Simulation summary

LDA run on eta-AuSn4 (Ccce), +3% uniaxial strain along [010] finished: density of states within about 0.2 eV of the Fermi level = 0.426 states/eV per atom
mBEEF run on Hf8Si (I4/mmm) finished: density of states within about 0.2 eV of the Fermi level = 0.814 states/eV per atom
rSCAN run on Na₃ScF₆ (sodium hexafluoroscandate) (Fm3̄m, #225) finished: volume = 14 Å³ per atom [observed: Na3ScF6 (P21/c): volume = 13.20 Å³/atom (diffraction)]
HSE06 run on Zr8CuNiGa2 (P422) finished: volume = 20 Å³ per atom
r²SCAN run on Al₆AsN₅ (P31m, #157) finished: shear modulus (Hill average) = 104.5 GPa, Young's modulus (Hill average) = 261.2 GPa, elastic constant C11 = 322.2 GPa, elastic constant C12 = 115.6 GPa, elastic constant C13 = 86.86 GPa
PET-OMat-S (machine-learned potential) run on LiVC₂O₆ (R3̄, #148) finished: volume = 10 Å³ per atom
r²SCAN run on BiSbSe₃ (P1̄, #2) finished: volume = 31 Å³ per atom
evGW0@r²SCAN run on alpha-cristobalite germanium dioxide (P4₁2₁2, #92), -2.4% [110] uniaxial strain finished: calculated smallest direct gap = 6.702 eV [observed: unstrained GeO2 (rutile, P42/mnm): band gap = 4.6 eV (single crystal, spectroscopic ellipsometry)]
LAK run on Ir5Cu (P4/mmm) finished: volume = 14 Å³ per atom
mBEEF run on ScTiTa2O8 (P2) (remark: doubtful: it includes the strain energy of another functional's geometry) finished: energy of formation = -3.2 eV per atom
r²SCAN run on Rb₂ScRuO₆ (Fm3̄m, #225) finished: energy of formation = -1.9 eV per atom
LDA run on Fe₅Ir (Cmmm, #65), 7.5 GPa finished: net moment = 2.0 μB per atom